Ru3Ge (Pm-3m), using the Fe3Ge cell parameters | DFT (PBEsol) | D(E) averaged from about 0.2 eV below to about 0.2 eV above EF: 1.372 states/eV per atom | mean magnitude of the group velocity on the Fermi surface: 3.120 10⁵ m/s
YC6 (Pm-3m) | WC | ΔHf: 2.01 eV/atom
tin selenide, atomically thin sheet | DFT-LDA | theoretical electronic band gap: 1.01 eV
SnSiGe2 (P3m1), under uniaxial strain of +1.5% in the [1-100] direction | GFN1-xTB (tight binding) | average volume per atom: 25.6 Å³ per atom
stannite-type CZTS, under uniaxial strain of +1.6% in the [001] direction | revPBE+D3(BJ) | average volume per atom: 19.4 Å³ per atom; vs lab value: unstrained Cu2ZnSnS4 (I-4): volume 20.02 Å³/atom (293 K, diffraction)
Sn9Ge3O16 (C222), using the Sn9Pb3O16 cell parameters | SCAN | electron effective mass: 0.36 m_e
SiGa (Fm-3m) | DFT-LDA | D(E) averaged from about 0.2 eV below to about 0.2 eV above EF: 0.410 states/eV per atom | mean magnitude of the group velocity on the Fermi surface: 13.57 10⁵ m/s | relative total energy (I-4m2 phase taken as zero): 45.93 meV/atom
Ga8P7Sb (Cm) | PET-OMat-S (machine-learned potential) | lowest zone-centre optic mode frequency (negative when imaginary): 42.79 cm⁻¹